DFT results

Compound & Space group & Case & Theory & Result & measured \\
\hline
lithium tetrafluoronickelate(II) & I4/mmm & - & r²SCAN+U & volumetric mass density 3.62 g/cc; decomposition energy ΔE_d (compound minus competing phases) 38 meV per atom & Li2NiF4 (inverse spinel, Fd-3m): density = 3.44 g/cm³ \\
RbNa2Nb3O9 & P3c1 & - & r²SCAN+rVV10 & hydrostatic piezoelectric strain constant 17.9 pC/N; minimum principal strain per unit electric field along the polar axis 2.1 pC/N; maximum shear piezoelectric coefficient 366.5 pC/N; maximum thickness-shear electromechanical coupling coefficient k² 80.4 % & - \\
Ba₃Nb₆Si₄O₂₆ & P31m & - & PBE0 & ΔH_f -3.0 eV per atom & - \\
Ac₂Pd₅Ag & I4/mmm & - & DFT (r2SCAN) & volume per atom 20 A^3/atom & - \\
BaPd₃Al₂ & P6/mmm & - & DFT (r2SCAN) & ΔH_f -0.8 eV per atom & - \\
W₃O₆(BO₃)₂ & P2 & - & DFT (r2SCAN) & volume per atom 15 A^3/atom & - \\
CsPaF₆ & R-3 & - & hybrid DFT (HSE06) & calculated minimum vertical gap between the valence and conduction bands 6.68 eV & - \\
K2CoInH6 & Fm-3m & - & DFT (r2SCAN) & ω_max(Γ) without LO-TO splitting 1627 cm⁻¹; strongest IR peak wavenumber 1164 cm⁻¹; strongest IR peak intensity normalized to the sum of all IR intensities 89 %; maximum IR mode intensity 58380 km/mol per formula unit; summed intensity of all IR-active modes per unit volume 520.49 km/mol per Å³ & - \\
RbAu(IO3)4 & P1 & - & DFT (r2SCAN) & static dielectric constant κ 8 & - \\
Sr₃ZnSb₂O₉ & P-3m1 & - & DFT (r2SCAN) & electron density-of-states effective mass 0.24 m₀; smallest principal value of the conduction-band effective mass tensor 0.24 m₀; effective electron mass m_n* in the direction of largest mass 0.26 m₀; splitting between the lowest and next conduction bands at the conduction band minimum 4.42 eV; hole density-of-states effective mass 6.36 m₀; hole effective mass in the lightest direction 1.38 m₀ & - \\
ZnInPS & Pmn2₁ & - & hybrid DFT (HSE06) & calculated minimum vertical gap between the valence and conduction bands 1.56 eV; volumetric mass density 4.42 g/cc; decomposition energy ΔE_d (compound minus competing phases) 40 meV per atom & - \\
Cd₃Se₂Br₂ & P-4m2 & - & DD-r²SCANH with spin-orbit coupling & calculated E_gap 2.8 eV & - \\
LiTlCdO₃ & Imm2 & - & DFT (r2SCAN) & ΔH_f -1.2 eV per atom & - \\
CaZn₂N₂ & P-3m1 & - & DFT (r2SCAN) & volumetric mass density 5.38 g/cc & - \\
NaLaTe₂ & R-3m & element: Na & DFT (r2SCAN) & lowest r2SCAN phonon frequency among zone-center optical and cell-doubling modes 27 cm⁻¹ & - \\
RbAu₃Se₂ & P-3m1 & - & DFT (r2SCAN) & electronic contribution to the dielectric constant from r2SCAN 6.58 & - \\
Sr₂CaTeO₆ & P2₁/c & - & DFT (r2SCAN) & calculated E_gap 4.3 eV & band gap = 3.75 eV (monoclinic double perovskite, ceramic, UV-vis diffuse reflectance) \\
Li5MgSi2 & P-4m2 & - & DFT-PBEsol & volumetric mass density 1.59 g/cc; DOS at the Fermi level 0.26 per eV per atom & - \\
CsLu2F7 & Cmmm & - & DFT (r2SCAN) & calculated E_gap 6.9 eV & - \\
TiMo2Sn & I4/mmm & - & DFT (r2SCAN) & ΔH_f 0.1 eV per atom & - \\
AcSbTe & P4/nmm & - & r²SCAN+rVV10 & volume per atom 34 A^3/atom & - \\
NbSiP & P4/nmm & - & DFT (r2SCAN) & width of the photon-energy interval showing hyperbolic behaviour 0.00 eV; CIELAB chroma 4; CIELAB lightness 75; a* (CIE 1976 L*a*b*) 2; CIE b* -3; lowest plasma energy E_p over electric-field directions 2.63 eV & - \\
LiZn₂ & P6₃/mmc & - & r²SCAN+rVV10 & net magnetic moment μ 0.0 μB/atom & - \\
chromium antimonate & Cmmm & - & r²SCAN+U & highest magnetic moment on any atom 2.44 Bohr magnetons; μ_0M_s 0.00 T; energy by which FM order is favored over the best competing order -2 meV per magnetic atom & - \\
K₂PbSnO₃ & R3 & - & DFT (r2SCAN) & net magnetic moment μ 0.0 μB/atom & - \\
yttrium sulfide & C2/m & - & PBEsol, Reuss's bound at 300 K & PBEsol Reuss bulk modulus K_R at 300 K 49 GPa & - \\
Rb2Sr(TeO3)2 & R-3 & - & PBEsol, at 300 K with vibrations & vibrationally corrected PBEsol equilibrium volume at 300 K 20.70 A^3/atom & - \\
Cu2SiSe3 & Cc & - & DFT (r2SCAN) & ΔH_f -0.4 eV per atom & - \\
CaTi₂N₃ & Immm & - & linear response in r²SCAN & electron-phonon coupling constant λ 0.38 & - \\
Hg2Br & C2/m & start: r²SCAN & G0W0 from r²SCAN & smallest direct energy gap from single-shot GW with r²SCAN orbitals and eigenvalues 1.25 eV; difference between the direct and fundamental band gaps (G0W0 from r2SCAN) 0.44 eV & - \\
TbTl₃ & Pm-3m & - & PBEsol, Reuss's bound at 300 K & PBEsol Reuss bulk modulus K_R at 300 K 53.2 GPa & - \\
KSb(PO₄)₂ & R-3 & temperature: 300 & Boltzmann equation in r²SCAN & average κ_L at 300 K (BTE, r2SCAN) 2.22 W/(m K); κ_lat along the lowest-conductivity axis (T = 300 K, r²SCAN) 0.94 W/(m K); maximum-to-minimum directional phonon thermal conductivity ratio at 300 K from the r²SCAN functional 3.0; average frequency-normalised phonon broadening at 300 K at the r2SCAN level 3.5 %; r2SCAN BTE coherent share of κ_lat at 300 K 11 % & - \\